ScSb3Se2Te4 in Pm, sheet, 2 layers by rev-vdW-DF2 → energy of cleavage 0.38 J/m2
half-Heusler TiPtGe by PBE+rVV10L → calculated energy band gap 0.87 eV
δ′-LiAl3 in Pm-3m, (111) surface, 11.6 Å film by PBE+D2 (remark: doubtful: it includes the strain energy of another functional's geometry) → surface energy γ 1.13 J/m2
Si2CGe in P3m1, Ga substituting for Si (3-fold site), 1 in 18 by r²SCAN → average DOS within approximately ±0.4 eV of the Fermi level 0.117 states/eV per atom
Pt5S2Se8 in P-3m1 by r²SCAN → average DOS within approximately ±0.4 eV of the Fermi level 0.207 states/eV per atom
3R-MoTe2 in R3m, sheet, 3 layers by LDA (remark: doubtful) → electron affinity (EA) 3.34 eV; vs measured: MoTe2 (P63/mmc): electron affinity 4.14 eV (film, 5.6 nm, UPS valence edge combined with the Tauc gap)
ThCu2 in P6/mmm, (10-11) surface, 10.1 Å film by optB86b-vdW → E_vac − EF 3.40 eV
indium monosulfide (InS) in C2/m, ultrathin sheet, 2L by LDA → electron effective mass m* 0.38 m_0
Ga2TeSe in P3m1, sheet, 1 layer by HSE06@PBE (remark: doubtful) → electron affinity (EA) 3.88 eV
BaSrHfTiO6 in F-43m by PBE (remark: doubtful) → directionally averaged hole effective mass (harmonic mean) 1.237 m_0
(001) FeB-type zirconium monosilicide surface, d_slab = 5.3 Å by PBEsol → surface energy γ 2.50 J/m2
D019 Fe3Ga in P63/mmc, Al substituting for Ga, 1 in 6 by PBEsol → a-axis lattice constant 5.096 Å, unit-cell parameter c 4.112 Å, doped-site bond distance d_avg, averaged over the 12 nearest neighbours 2.557 Å, relative change in volume per atom 0.109 %
Mo3Ru in Fm-3m by LDA (remark: doubtful: it includes the strain energy of another functional's geometry) → alloy formation energy referenced to the Im-3m phases of molybdenum and ruthenium 10.76 meV per atom
(010) TaNbO5 surface in P2_1/m, d_slab = 9.6 Å by HSE06@PBE → calculated smallest direct gap 4.168 eV
Ge3N4 in P31c by MACE-MPA-0 (machine-learned potential) → ΔEf -0.11 eV atom⁻¹; vs measured: Ge3N4 (phase not stated): formation enthalpy -15.1 kcal/mol (298 K)
SnPbGe2Se4 in Pm, substitutional Ga on the Ge site (site 2 of 2), (001) biaxial strain ε∥ = +2.25% (ordered-cell indexing), 1 of 8 sublattice sites by rVV10 → a-axis lattice constant 4.625 Å, unit-cell edge length b 4.242 Å, unit-cell parameter c 11.47 Å, doped-site bond distance d_avg, averaged over the 3 nearest neighbours 2.794 Å, relative change in volume per atom -0.136 %
GaAlNP in R3m, (11-20) surface, 7.1 Å film by MS2 (remark: doubtful: it includes the strain energy of another functional's geometry) → surface energy γ 0.67 J/m2
Zn6S5Se in P3m1, substitutional Ga on the Zn site (site 4 of 6), substitution level 1/18 by PBE+D3(BJ) → substitution energy E_sub 1.55 eV
Pd in Fm-3m, (110) surface, 4.1 Å film by PBEsol → mean nearest-neighbour distance 2.641 Å, film thickness measured between the outermost atomic centers 2.607 Å, shortest interatomic distance 2.607 Å
(11-20) WC-type niobium mononitride surface in P-6m2, d_slab = 10.2 Å by r²SCAN → surface energy γ 3.18 J/m2
iron(III) tantalate (FeTaO4) in P2_1/c, (001) surface, d_slab = 10.2 Å by r²SCAN (remark: not the ground state) → maximum spin magnetic moment on a single atom 4.151 Bohr magnetons
orthorhombic germanium monosulfide in Pnma by HSE06@PBE → calculated energy band gap 1.66 eV; vs measured: band gap 1.8 eV (300 K)
(110) zinc-blende cadmium selenide surface, d_slab = 8.6 Å by HSE06@PBE → calculated energy band gap 2.17 eV; vs measured: bulk CdSe (zincblende, F-43m): band gap 1.7 eV (300 K)
LaCu3Pt2 in P6/mmm by r²SCAN → average DOS within approximately ±0.4 eV of the Fermi level 0.318 states/eV per atom, enthalpy of mixing ΔH_mix from the P6/mmm end members LaCu5 and LaPt5 -157.2 meV per atom
W3Pd2GeSi3 in Fmm2 by PBE → average DOS within approximately ±0.4 eV of the Fermi level 0.694 states/eV per atom
calcium hydride (CaH2) in P4_2/mnm by PBEsol → a-axis lattice constant 4.999 Å, unit-cell parameter c 3.652 Å, theoretical density 1.532 g/cm³, mean nearest-neighbour distance 2.218 Å, average distance between Ca and its 6 nearest neighbours 2.240 Å; vs measured: CaH2 (Pnma): density 1.9 g/cm³ (298 K)
SnSi2Ge3 in P3m1, (11-20) surface, 4.1 Å film, hydrogen-capped by PET-OMAD-S (machine-learned potential) → surface energy referenced to the bulk and molecular H2 0.225 J/m2
GaAl3P3As in Cm, neutral missing Al atom (next to 2 As and 2 P), biaxial ε∥ = -1%, (001) plane in the ordered lattice's basis, cell size 32 atoms, μi at pure-element values by LDA (remark: doubtful: it includes the strain energy of another functional's geometry) → E_form 4.45 eV
(110) antifluorite dipotassium oxide surface, d_slab = 11.2 Å by PBEsol → surface energy γ 0.36 J/m2
niobium disilicide (NbSi2), (0001) surface slab, thickness of about 9 Å, with substitution of the outermost Nb by Ti by PBEsol → E_vac − EF 3.95 eV
lead sesquioxide (Pb2O3) in P2_1/c by HSE06@PBE → calculated smallest direct gap 1.982 eV
Ni2Al5 in P6_3/mmc, substitutional Ag on the Ni site (9-fold site), substitution level 1/8 by MACE-MPA-0 (machine-learned potential) → substitution energy E_sub 2.74 eV